First-principles data

We ran r2SCAN+rVV10 on the (100) surface plane of tetragonal LaFeCN [No. 129] (9.0 Å thick film) and found that its average DOS within approximately ±0.2 eV of the Fermi level is 0.426 states/eV per atom.
We ran HSE06 on Pt incorporated on the vanadium sublattice in scheelite-type YVO₄ (1 out of 4) (remark: doubtful) and found that its calculated maximum bandgap in the neighbourhood of the Fermi energy is 1.344 eV. Experiment gives undoped YVO4 (zircon, I41/amd) a band gap of 3.8 eV (single crystal, optical absorption and reflectance).